Compound	Symmetry	System	experiment	Functional	Average volume per atom [A^3/atom]
Sb2S3	P61, no. 169	pressure: 2 GPa	Sb2S3 (Pnma) at ambient pressure: volume 24.33 Å³/atom (225 K, diffraction)	LDA	25
AgCu intermetallic	P4/mmm, no. 123	-3% [001] uniaxial strain	-	EAM (force field)	14
vanadium selenide (V2Se5)	I4/mmm, no. 139	-	-	PET-MAD-S 1.6 (machine-learned potential)	34
Ta	Im-3m, no. 229	-	volume 18.06 Å³/atom (diffraction)	GGA-PBE	18